First-principles data

At the MS-PBEl level, Ta (space group Im-3m) (+2.4% axial strain along [111] at fixed cross-section) shows a theoretical VBM–CBM gap of 0.00 eV. When unstrained Ta (Im-3m) is measured, the band gap is 0 eV (a metal, no gap).

At the optB88-vdW level, AlScY₂N₄ (space group R3m) shows a theoretical VBM–CBM gap of 0.33 eV.

According to HSE06, Zn₃Pb₂S₃Te₂ (space group R3m) (remark: doubtful) has a theoretical VBM–CBM gap of 0.39 eV.

At the GW (G0W0 from r²SCAN) level, α-PtO₂ (space group P6₃mc) (biaxial ε∥ = -1%, (0001) plane) shows a theoretical VBM–CBM gap of 2.93 eV. When PtO2 (P-3m1) is measured, the band gap is 1.8 eV (nanostructure, quoted from Jin et al.).

At the DD-RSH-CAM level, Au2CdI4 (space group P-42m) (on the lattice of Ag2CdI4) shows a theoretical VBM–CBM gap of 2.56 eV.

According to PBEsol0+SOC, Ba3Sr4O7 (space group Immm) (-1.2% uniaxial strain along [001]) has a theoretical VBM–CBM gap of 4.42 eV.

At the HSE06 level, InZr₇ (space group Fm-3m) shows a theoretical VBM–CBM gap of 0.00 eV.

According to WC, CoMn₃ (space group Pm-3m) (remark: doubtful) has a theoretical VBM–CBM gap of 0.00 eV.